compound & space group & case & theory & remark & result & measured \\
\hline
InScO3 & P63/mmc & - & GGA-PBEsol & - & shear modulus (Hill average) 60.86 GPa; Young's modulus (Hill average) 162.6 GPa; elastic constant C11 265.1 GPa; elastic constant C12 171.8 GPa; elastic constant C13 93.94 GPa & - \\
Na$_2$PbSn & P6$_3$/mmc & - & PET-OMat-S (machine-learned potential) & - & bulk modulus 23 GPa & - \\
tetragonal SRO & I4/mcm & +3% uniaxial strain along [001] & LDA & - & density of states within about 0.2 eV of the Fermi level 0.693 states/eV per atom; spin polarisation near the Fermi level -9.52 %; largest spin moment on one atom 0.759 μB & unstrained SrRuO3 (Pnma): ordered moment = 1.4 μB (for Ru, neutron powder diffraction) \\
cubic double perovskite BYNO & - & - & GGA-PBEsol & doubtful & lowest optical phonon at the zone centre (negative if imaginary) -102.7 cm⁻¹ & - \\
Nb$_2$RhGa & Pmmm & - & GGA-PBEsol & - & density of states within about 0.2 eV of the Fermi level 0.607 states/eV per atom; mean Fermi velocity 4.831 10⁵ m/s & - \\
HfZrO4 & Cmmm & - & PET-OMat-S (machine-learned potential) & - & volume 12.9 Å³ per atom & - \\
Fe$_3$Pt$_2$Ni$_5$ & C2/m & +4.5% biaxial strain in the (001) plane & PET-OMat-S (machine-learned potential) & - & energy relative to the unstrained cell 21.95 meV/atom; mean in-plane stress, positive in tension 6.208 GPa & - \\
LiLaAu4Ge4 & P4mm & - & GGA-PBEsol & - & formation energy -0.39 eV per atom & - \\
CaAgGe & P-62m & +0.5% biaxial strain in the (0001) plane & r²SCAN & - & density of states within about 0.2 eV of the Fermi level 0.499 states/eV per atom; energy relative to the unstrained cell 0.367 meV/atom; mean in-plane stress, positive in tension 0.551 GPa & - \\
Al$_4$Sb$_3$P & P$\bar{4}$3m & +1% uniaxial strain along [111] & GLLB-SC & doubtful & electron effective mass 0.30 electron masses & - \\
BaSc$_2$B$_2$O$_7$ & R32 & - & r²SCAN & - & lattice constant a 5.271 Å; lattice constant c 26.63 Å; density 2.805 g/cm³; mean distance to the nearest neighbour 1.622 Å & - \\
LaBaAlTiO$_6$ & F$\bar{4}$3m & - & GGA-PBE & doubtful & hole mass (harmonic mean over directions) 1.091 m_e & - \\
NbAg & Pmma & - & r²SCAN & - & volume 17.3 Å³ per atom & - \\
FeCoMnNi & Pmmm & on the lattice of FeCoPtNi & GGA-PBEsol & - & mean distance to the nearest neighbour 2.543 Å; mean distance from the Mn site to its 12 nearest neighbours 2.564 Å & - \\
Tl$_2$LiInCl$_6$ & P$\bar{3}$m1 & at 6 GPa & GGA-PBE & - & volume 22.4 Å³ per atom & - \\
Sr$_2$HfTiO$_6$ & Pmm2 & - & GGA-PBEsol & - & electron effective mass 1.51 electron masses & - \\
HfMnP & P4/nmm & - & AM05 & doubtful: it includes the strain energy of another functional's geometry & formation energy -1.07 eV per atom & - \\
In$_3$AlO$_6$ & R3 & - & RPBE & doubtful: it includes the strain energy of another functional's geometry & formation energy -1.66 eV per atom & - \\
α-zirconium monosilicide & Pnma & - & MACE-MPA-0 (machine-learned potential) & - & volume 17.6 Å³ per atom & volume = 17.41 Å³/atom (diffraction) \\
Ga$_5$AlSb$_6$ & Pm & - & LDA & - & volume 27.9 Å³ per atom & - \\
NaSr$_2$CBr & P4mm & +1.5% uniaxial strain along [100] & GGA-PBE & - & lattice constant c 5.111 Å; density 3.129 g/cm³; mean distance to the nearest neighbour 2.729 Å; shortest distance from Br to its first shell of neighbours 3.207 Å; longest distance from Br to its first shell of neighbours 3.266 Å; mean transverse strain -0.682 % & - \\
HfPtS$_4$ & P2/m & +2% biaxial strain in the (100) plane, other dimensions held & optB88-vdW & - & calculated smallest direct gap 0.994 eV & - \\
rhombohedral antimony & - & at 6 GPa & r²SCAN & doubtful & density of states within about 0.2 eV of the Fermi level 0.144 states/eV per atom & - \\
Cu$_2$FeGeS$_4$ & Fmm2 & +1.5% shear strain between [010] and [001] & mBJ & - & magnetic moment 0.00 μB per atom & - \\